| Crystal | Space group | Case | Functional | Mean atomic volume [A^3/atom] | measured |
|---|---|---|---|---|---|
| CdTeMoO6 | P-421m | - | PET-MAD-S 1.6+D3(BJ) (machine-learned potential) | 13.8 | volume 14.05 Å³/atom (diffraction) |
| IrNi7Si8 | Cm | at 2 GPa | PET-OMat-S (machine-learned potential) | 12.3 | - |